* CaF2-type cobalt disilicide, Nb at the Co position: r²SCAN (remark: not checked against measurements) relaxation volume 13.0 Å³, slope of the formation energy with tensile biaxial strain in the (001) plane (minimum over orientations) -387 meV/%, slope of the formation energy with tensile biaxial strain in the (001) plane (maximum over orientations) 2 meV/%, slope of the formation energy with tensile strain under uniaxial stress along [100] (minimum over orientations) -121 meV/%, slope of the formation energy with tensile strain under uniaxial stress along [100] (maximum over orientations) 122 meV/%
* slab of Si(110) whose top-layer atoms are each capped with one H, etch step (*Si)(*SiH)2Si(OH) + H2O(g) + NH3(g) → (*Si)(*SiH)Si(OH)2 + *SiH2 + NH3(g) (H2O breaking the Si-Si chain bond, with NH3 as the proton's relay), simulation cell of 1.25 nm²: RPBE//r2SCAN+rVV10 (remark: r2SCAN+rVV10 missed its lab check on barriers) activation barrier (from the adsorbed state) 2.61 eV, transition-state energy (relative to the separated reactants) 2.18 eV, reverse barrier (from the adsorbed products) 1.48 eV
* gas-phase electron-impact dissociative ionization Ge(SiH3) + e⁻ → Ge⁺ + SiH3 + 2e⁻: r2SCAN-D4//ωB97X-D3(BJ) (remark: not checked against measurements) thermochemical threshold energy at 0 K 10.26 eV
* a-SiO2 with 4.1 surface OH sites per nm², band of the Si-O stretch of O bonded to Mo and Si (mixed with the symmetric Mo-O stretch of O bonded to Mo and Si; one mode per cell) at the reacting site after the step O-H* + O-MoCl4* → (O)2MoCl3* + HCl (earlier: MoCl5 binds at O-H and loses Cl as HCl), in-plane cell area of 1.5 nm²: GGA-PBEsol (remark: one small patch, and a learned potential made the glass; the product may have lower forms) mean length of the stretching bonds 1.640 Å
* bare TiN(100) versus amorphous SiO2 with 4.1 OH per nm², initial uptake of tricarbonyl(trimethylenemethane)ruthenium after the inhibitor thiophene (100 Pa; a full layer wherever it stays), precursor at 10 Pa: transition-state theory on optB88-vdW//r2SCAN+rVV10 (no better than guessing on published processes) (remark: r2SCAN+rVV10 missed its lab check on sticking probabilities; first steps on ideal surfaces, not a film's selectivity; one patch of a glass that a learned potential made; the limits are for a further step that takes 1 s or no time; the reference surface relaxed to a lower form; the slab has a lower form; this approach missed its lab check on selectivity) lower limit of log10 of the uptake rate on TiN(100) over that on SiO2 (150 °C) 2.8, lower limit of log10 of the uptake rate on TiN(100) over that on SiO2 (250 °C) -0.2, lower limit of log10 of the uptake rate on TiN(100) over that on SiO2 (350 °C) -2.0, upper limit of log10 of the uptake rate on TiN(100) over that on SiO2 (150 °C) 4.6, upper limit of log10 of the uptake rate on TiN(100) over that on SiO2 (250 °C) 6.3, upper limit of log10 of the uptake rate on TiN(100) over that on SiO2 (350 °C) 7.2
* reaction Ta(GeH3)Cl4(g) + e⁻ → Ta(GeH3)Cl3⁺(g) + Cl⁻(g) + e⁻: ωB97M-V//ωB97X-D3(BJ) (remark: not checked against measurements) thermochemical threshold energy at 0 K 7.37 eV
* amorphous In-Ga-Zn-O (In:Ga:Zn = 1:3:2), Ga atom (bonded to 4 O; 3.96 Å from the defect) at an O vacancy holding two H (charge 0; as two H on metals; the missing O was bonded to 2 Ga and 1 Zn; nearest metals Ga at 1.7 Å, Zn at 2.0 Å, Ga at 2.0 Å, Ga at 3.1 Å and In at 3.4 Å): LAK on r2SCAN geometries (remark: such values missed their lab check; a learned potential made the glass) quadrupole coupling C_Q of ⁷¹Ga 18.1 MHz
* cluster of 5 Sb atoms on W(110), lowest-energy structure found, unreacted with the surface: GGA-PBEsol (remark: the same calculation in r2SCAN+rVV10 missed its lab check; a larger cell may hold a lower, longer shape) energy to detach one atom as an isolated adatom -0.06 eV
* cyclo[CH(O)CHCH2CH2CHCH]* + * → cyclo[CH(O)CHCH2CHCHCH]* + H* over Rh(211): RPBE//rev-vdW-DF2 activation barrier from the adsorbed reactant 0.66 eV
* zincblende Si0.5Ge0.5, Si vacancy neighboring a Ge vacancy, an ordered alloy, charge +1, spin 1/2, about Cs symmetry, nucleus: Si with 4 Ge at 2.40 Å, 11.74 Å from the atom with the most spin: PBEsol on HSE06 geometries (remark: rough, as it's sensitive to the k-mesh; the isotropic part lacks core polarization) isotropic ²⁹Si hyperfine coupling a -12.6 MHz, axial ²⁹Si hyperfine coupling b (A∥ = a + 2b) -0.81 MHz
* gas-phase dissociative ionization e⁻ + ZnMeBr → ZnMe + Br⁺ + 2 e⁻: ωB97M-V//ωB97X-D3(BJ) (remark: not checked against measurements) thermochemical threshold energy at 0 K 15.78 eV
* clean (0001) facet of Ru, TiBr4 adsorbed, A = 1.01 nm², P = 10 Pa: transition-state theory on optB88-vdW//r2SCAN+rVV10 (remark: not checked against measurements; the adsorbed molecule has a nearly broken bond) log10 of the equilibrium fractional coverage by the intact molecule, ignoring reactions (250 °C) 0.0
* c-[CH2CH2CHCHCH] adsorbed on Mo5Si3(110) with Si termination: optB88-vdW//rev-vdW-DF2 (remark: the same calculation in rev-vdW-DF2 missed its lab check) formation energy (against CH4(g) and H2(g)) 4.14 eV
* SrNi2As2 (I4/mmm): r²SCAN lattice constant a 4.079 Å, lattice constant c 10.951 Å [experiment: a = 4.154, c = 10.29 Å (ThCr2Si2-type tetragonal, 300 K)]
* Hf(0001) with a single Hf adatom: GGA-PBEsol distance to the nearest Hf atom (at the easiest hop's saddle) 2.70 Å, height above the clean surface's outermost atom (at the easiest hop's saddle) 2.11 Å, magnitude of its Hirshfeld spin moment (at the easiest hop's saddle) 0.00 μB
* β-Si3N4(0001) with 6.0 NH2 and 6.0 NH per nm², band of the antisymmetric Si-N stretch of NH bonded to two Si (one mode per cell) at the reacting site before the step N-H* + Hf(OMe)4 → N-Hf(OMe)3* + MeOH, 1.5 nm² cell: GGA-PBEsol (remark: such values missed their lab check in r2SCAN+rVV10; less sure, as it couples to atoms that were held) harmonic wavenumber 933 cm-1
* amorphous In-Ga-O with In:Ga = 2:1, O atom (bonded to 2 In and 1 Ga; 3.71 Å from the defect) at an O vacancy holding one H (charge +1; as H on metal; the missing O was bonded to 3 In and 1 Ga; nearest metals In at 2.1 Å, Ga at 2.1 Å, In at 2.4 Å, In at 2.6 Å and In at 3.3 Å): HSE06 on r2SCAN geometries (remark: such values missed their lab check; a learned potential made the glass) quadrupole coupling C_Q of ¹⁷O 5.38 MHz
* hydroxylated monoclinic HfO2(-111) surface (2.3 terminal OH/nm², 2.3 bridging OH/nm²), surface Hf atom (bonded to 6 O, and to Br of the adsorbate; 1.8 Å below the adsorbate-free surface's top heavy atom; one of 3 alike) beside reacted HfBr4 (split into Br3Hf (on Hf and O) and Br (on Hf)), surface coverage 0.76 nm⁻²: HSE06 ΔSCF on r2SCAN+rVV10 geometries (remark: its lab check passed, but had no case like this; other products may be lower; less sure for a transition metal in a compound) core-level Hf 4f7/2 binding-energy shift (relative to the substrate's own line) 0.15 eV
* amorphous In-Ga-Zn-O (In:Ga:Zn = 1:1:4), O atom (bonded to 4 Zn; 3.21 Å from the defect) at interstitial H (charge -1; as a hydroxyl; nearest metals Ga at 2.4 Å, Zn at 2.5 Å, Zn at 2.6 Å, Ga at 2.8 Å and Ga at 3.0 Å): LAK on r2SCAN geometries (remark: such values missed their lab check; a learned potential made the glass; it may ionize in a larger cell; metals trap two of the electrons, and in HSE06 such forms are almost never as stable as charge +1; the sign means little, as η is near 1) quadrupole coupling C_Q of ¹⁷O -2.50 MHz
* cubic dititanium carbide: r²SCAN lattice constant a 8.621 Å [experiment: a = 8.6 Å (ordered carbon vacancies, 33 at.% C)]
* AlN glass, reaction Al-N + HCl → Al-Cl + H-N of one molecule with one Al-N bond, at one 1.85 Å bond chosen for a low-lying TS, where the attacked Al has 4 N neighbors and the leaving N has 4 Al, at 88°, 92° and 113° to the bond: PBE0-D3(BJ) on r2SCAN+rVV10 geometries (remark: a learned potential made the glass) calculated gap of the cell at Γ (before the molecule comes) 4.21 eV
* clean (110) surface of RuAl, surface Ru atom (bonded to H, 6 Al and 4 Ru; level with the adsorbate-free surface's top heavy atom; one of 2 alike) beside intact adsorbed ZrCp(NMe2)3, surface coverage 1.00 nm⁻²: PBEsol ΔSCF on r2SCAN+rVV10 geometries (remark: its lab check passed, but had no case like this; its calibration, in a metal, may not carry over) core-level Ru 3d5/2 binding energy (from the Fermi level, calibrated to one measured line) 278.56 eV
* reactant complex (RC) for the abstraction MoF5(g) + CH3(g) → MoF4(g) + CH3F(g), triplet state: PW6B95-D3(BJ)//ωB97X-D3(BJ) (remark: not checked against measurements) enthalpy at 298 K relative to the separated reactants -31.4 kJ/mol
* a-In-Ga-Zn-O (In:Ga:Zn = 3:1:1) containing an H_i defect, sample #7, 168 atoms: DD-PBE0 + transition-state theory with r2SCAN prefactors (remark: a learned potential made the glass; the activation energy is too high, to judge by measurements) log10 of the defect's diffusivity in cm²/s (charge +1, at 100 °C) -17.9, log10 of the defect's diffusivity in cm²/s (charge +1, at 200 °C) -14.4, log10 of the defect's diffusivity in cm²/s (charge +1, at 300 °C) -12.1, log10 of the defect's diffusivity in cm²/s (charge +1, at 400 °C) -10.5